Calculated properties

At the r2SCAN+rVV10 level, demicheleite-(I) (BiSI) shows a formation energy of -0.50 eV/atom. Experiment gives it a formation enthalpy of -116.3 kJ/mol (powder, 298 K, decomposition pressure measurements). At the DFT (r2SCAN) level, tetragonal B2 Dy1 Ni2 (No. 139) shows a formation energy of -0.49 eV/atom.